Simulation summary

HSE06 gives Ba substituting for Sr in Sr3ScCrO6 [R-3c] (8.33% Ba) (remark: not the ground state) a computed widest gap near the Fermi level of 4.059 eV, a computed gap between filled and empty levels of 4.059 eV, a net spin moment of the cell of 12 μB and a largest spin moment on one atom of 2.559 μB.
HSE06 predicts that Rb substituting for Fr in FrTlCl3 [R-3] (1 in 6) (remark: doubtful) has a computed widest gap near the Fermi level of 2.292 eV.
r²SCAN predicts that As2Se3 [C2/m] has a computed widest gap near the Fermi level of 0.704 eV and a computed gap between filled and empty levels of 0.704 eV. As measured, As2Se3 (P21/c) has a band gap of 1.99 eV (single crystal, 10 K, electroabsorption).
HSE06 gives Cd substituting for Hg in Mg2HgZnS4 [P3m1] (1 in 4) a computed widest gap near the Fermi level of 2.344 eV and a computed gap between filled and empty levels of 2.344 eV.
r2SCAN+rVV10 gives wurtz-stannite MgCu2SiSe4 a computed widest gap near the Fermi level of 1.298 eV and a computed gap between filled and empty levels of 1.298 eV.
HISS gives BaSr2Sc2O6 [I4/mmm] a computed widest gap near the Fermi level of 3.937 eV and a computed gap between filled and empty levels of 3.937 eV.
HISS gives zirconium(IV) iodide [C2/c] a computed widest gap near the Fermi level of 2.939 eV and a computed gap between filled and empty levels of 2.939 eV.
HSE06 gives Sc substituting for Zn in chalcopyrite ZnSnAs2 [I-42d] (25% Sc) (remark: doubtful: the k-mesh, or the interpolation on it, may be too coarse) a computed widest gap near the Fermi level of 0.790 eV and a computed gap between filled and empty levels of 0.000 eV. Experimentally, undoped ZnSnAs2 (I-42d) has a band gap of 0.7 eV (polycrystal, thermal gap from Arrhenius slope of high-temperature conductivity).
RS-DDH gives CaInClBr2 [Cmcm] a computed widest gap near the Fermi level of 4.742 eV and a computed gap between filled and empty levels of 4.742 eV.
PBEsol gives Al8PAs6Sb [Pmm2] a computed widest gap near the Fermi level of 0.878 eV and a computed gap between filled and empty levels of 0.878 eV.
PBEsol predicts that Ga7P6As [R3] has a computed widest gap near the Fermi level of 1.466 eV and a computed gap between filled and empty levels of 1.466 eV.
r2SCAN+D3(BJ)-ATM gives a neutral Zn-on-Mg antisite (site 1 of 2) in Mg2Zn4SeTe5 [P3m1] (36-atom cell) a computed widest gap near the Fermi level of 1.331 eV and a computed gap between filled and empty levels of 1.331 eV.
RS-DDH gives P at the Te position in Na3TeH [P63/mmc] (1-in-6 replacement) (remark: doubtful: the run may have ended in a false, metastable or unconverged electronic or spin state) a computed widest gap near the Fermi level of 2.265 eV and a computed gap between filled and empty levels of 0.000 eV.
PBEsol gives a neutral Sb vacancy defect (site 2 of 4) in Ga4AlPSb4 [Imm2] (supercell of 30 atoms) a computed widest gap near the Fermi level of 0.242 eV and a computed gap between filled and empty levels of 0.000 eV.
B3PW91 gives vanadium at the Al position in rhombohedral BiAlO3 [R3c] (x_V = 7.14%) (remark: doubtful) a computed widest gap near the Fermi level of 3.182 eV.
HSE06 gives Pb at the Ag position in a sheet of silver tetrachloroaurate (1-in-6 replacement) a computed widest gap near the Fermi level of 2.003 eV and a computed gap between filled and empty levels of 0.000 eV.